We ran PBEsol on monoclinic Ni$_{5}$AuAgIn$_{5}$ (Cm, No. 8) and found that its mean atomic volume is 17 Å3/atom.
When trigonal NaLi$_{2}$AcP$_{2}$ (P$\bar{3}$m1, No. 164) (ε = +1.6% along [0001], all other strain components zero) is calculated with HSE06, the mean NN distance is 2.738 Å, the shortest P–X distance (X in the first shell) is 2.627 Å and the maximum first-shell P–neighbour separation r$_{max}$ is 3.166 Å.
When tetragonal Na$_{2}$ZnSiSe$_{4}$ (I$\bar{4}$, No. 82) (under 4 GPa pressure) is calculated with TASK, the m$_{h}$* (harmonic average over directions) is 0.632 m₀.
When monoclinic C$_{5}$H$_{13}$Cl$_{3}$N$_{2}$Mn (P2$_{1}$, No. 4) is calculated with LDA, the largest local spin magnetic moment μ$_{spin}$ is 4.281 μB.
We ran r2SCAN on orthorhombic Ga$_{2}$AlN$_{2}$P (Imm2, No. 44) (+0.5% isotropic strain within the (010) plane) and found that its threshold energy for strong absorption (10 per micrometer) is 3.334 eV, its optical reflectivity at a wavelength of 589 nm is 23.14 %, its refractive index at a wavelength of 589 nm is 2.852, its optical constant k at λ = 589 nm is 0.064, its refractive index at a wavelength of 193 nm is 2.673 and its optical constant k at λ = 193 nm is 1.862.
We ran r2SCAN+rVV10 on Hg₂SnSTeSe (Cmcm) and found that its electronic density of states near the Fermi level (within about 0.4 eV) is 0.321 states/eV per atom.
We ran LDA on tetragonal Na$_{2}$InH$_{5}$ (P4/mmm, No. 123) and found that its mean atomic volume is 14 Å3/atom.
We ran HSE06 on MoCo4Al5 (P4/mmm) and found that its lowest Γ-point phonon frequency excluding acoustic modes (imaginary reported as negative) is 103.0 1/cm.
We ran PBEsol on RuCo4NiGa2 (R-3m) and found that its electronic density of states near the Fermi level (within about 0.2 eV) is 0.833 states/eV per atom, its DOS spin polarization near E$_{F}$ is -44.07 % and its largest local spin magnetic moment μ$_{spin}$ is 1.309 μB.
We ran v2-sregTM on tetragonal YPdAl$_{5}$ (P4/mmm, No. 123) (under uniaxial strain of +1% in the [100] direction) and found that its electronic density of states near the Fermi level (within about 0.2 eV) is 0.311 states/eV per atom.
We ran WC on RbLi₂YCl₆ (R3̄) (remark: doubtful: it includes the strain energy of another functional's geometry) and found that its ΔH$_{f}$ is -2.1 eV/atom.
We ran LDA on monoclinic C$_{3}$H$_{5}$AuClN (P2$_{1}$/m, No. 11) (remark: doubtful: it includes the strain energy of another functional's geometry) and found that its ΔH$_{f}$ is -0.1 eV/atom.
When monoclinic C$_{6}$H$_{2}$Cl$_{2}$O$_{4}$ (P2$_{1}$/c, No. 14) (under 3 GPa pressure) is calculated with HSE06+D3(BJ), the mean atomic volume is 11 Å3/atom. Measurements on C6H2Cl2O4 (P21/c) at ambient pressure find a volume of 12.31 Å³/atom (100 K, diffraction).
When monoclinic Ce$_{2}$Ru$_{2}$Al$_{2}$C (C2/m, No. 12) (ε = -1.5% along [100], all other strain components zero) is calculated with HSEsol, the electronic density of states near the Fermi level (within about 0.2 eV) is 0.458 states/eV per atom, the DOS spin polarization near E$_{F}$ is 0.49 % and the largest local spin magnetic moment μ$_{spin}$ is 0.935 μB.
When rhombohedral W$_{2}$Nb$_{3}$C$_{5}$ (R$\bar{3}$m, No. 166) is calculated with AM05, the theoretical band gap is 0.0 eV.
We ran r2SCAN on tetragonal VCuAl (P4/nmm, No. 129) (-1% isotropic strain within the (100) plane) and found that its lattice parameter c is 8.351 Å, its crystal density is 5.974 g cm⁻³, its mean NN distance is 2.502 Å, its shortest Al–X distance (X in the first shell) is 2.535 Å, its maximum first-shell Al–neighbour separation r$_{max}$ is 3.101 Å and its lattice strain perpendicular to the (100) planes is 1.073 %.
When tetragonal CuFeS$_{2}$ (I$\bar{4}$, No. 82) is calculated with OFR2, the net spin moment is 0.0 μB per atom.
When trigonal Pb$_{5}$ZnS$_{3}$Te$_{3}$ (P3m1, No. 156) is calculated with PBEsol (remark: doubtful: the gap is so narrow that the bands may be inverted), the m$_{h}$* (harmonic average over directions) is 0.372 m₀.
We ran r2SCAN+rVV10 on trigonal NbMo$_{3}$SSe$_{7}$ (P3m1, No. 156) (-1.6% isotropic strain within the (0001) plane) and found that its lattice strain perpendicular to the (0001) planes is 0.702 %.
We ran PBEsol on orthorhombic BaSr$_{4}$Ca (Amm2, No. 38) and found that its ΔH$_{f}$ is 0.0 eV/atom.
When orthorhombic Pb$_{3}$SnSe$_{3}$Te (Amm2, No. 38) is calculated with HSE06, the theoretical E$_{g}$ (direct) is 0.194 eV and the median optical excitation energy is 2.586 eV.
When InGa3PSb3 (Pmm2) is calculated with HSE06 (remark: doubtful), the theoretical band gap is 0.3 eV.
When triclinic C$_{10}$H$_{8}$Br$_{2}$Cl$_{2}$N$_{2}$Pt (P$\bar{1}$, No. 2) (under 4 GPa pressure) is calculated with revTPSS, the theoretical band gap is 1.7 eV.
When triclinic C$_{10}$H$_{6}$N$_{2}$O$_{4}$ (P$\bar{1}$, No. 2) is calculated with LDA, the mean atomic volume is 9 Å3/atom. As measured, it has a volume of 10.78 Å³/atom (diffraction).